DFT results

Formula, Case, Functional, Computed widest gap near the Fermi level [eV], Computed gap between filled and empty levels [eV], Net spin moment of the cell [μB], Largest spin moment on one atom [μB], experimental value
tetragonal TiSnO3, "Al_Sn, substitution level 1/8", HSE06, 1.759, 0.000, 0.998, 0.142, "undoped TiSnO3 (R-3): band gap = 1.82 eV (powder, diffuse reflectance)"